{"formula": "monoclinic Ba₂La₂O₂SeS₂", "sg": "C2/m", "xc": "LDA", "average volume per atom [Å³ per atom]": 24.9}
{"formula": "rhombohedral Ra₂LaSbO₆", "sg": "R3̄", "case": "-1.5% uniaxial deformation along [112̄0]", "xc": "r2SCAN", "remark": "doubtful", "average volume per atom [Å³ per atom]": 16.6}
{"formula": "tetragonal NbPtAl₂", "sg": "P4/mmm", "case": "-0.75% uniaxial deformation along [001]", "xc": "WC", "average volume per atom [Å³ per atom]": 15.4}
{"formula": "tetragonal MgCdTe₂", "sg": "P4̄m2", "xc": "PBEsol", "average volume per atom [Å³ per atom]": 33.8}
{"formula": "NbNiSn", "sg": "F-43m", "case": "at 1.5 GPa", "xc": "OFR2", "average volume per atom [Å³ per atom]": 17.3}
{"formula": "orthorhombic Ba₄SbCl₅", "sg": "Immm", "xc": "BLYP", "average volume per atom [Å³ per atom]": 41.3}
{"formula": "cubic Zr₃Rh", "sg": "Pm3̄n", "xc": "SevenNet-0 (machine-learned potential)", "average volume per atom [Å³ per atom]": 19.9}
{"formula": "hexagonal VSi₂", "xc": "HSE06", "average volume per atom [Å³ per atom]": 12.4, "experimental value": "volume = 12.82 Å³/atom (diffraction)"}
{"formula": "orthorhombic GaAl₂As₃", "sg": "Imm2", "case": "pressure: 1 GPa", "xc": "GFN1-xTB (tight binding)", "average volume per atom [Å³ per atom]": 22.1}
{"formula": "orthorhombic CsPSSe₂", "sg": "Immm", "xc": "PBEsol", "average volume per atom [Å³ per atom]": 31.8}
{"formula": "monoclinic Ni₄InSb", "sg": "C2/m", "xc": "SOGGA11", "average volume per atom [Å³ per atom]": 15.2}
{"formula": "orthorhombic KNbS₃", "sg": "Amm2", "xc": "SevenNet-0 (machine-learned potential)", "remark": "doubtful: it relaxed to a cell whose proportions differ from the given one's by over 8%", "average volume per atom [Å³ per atom]": 25.4}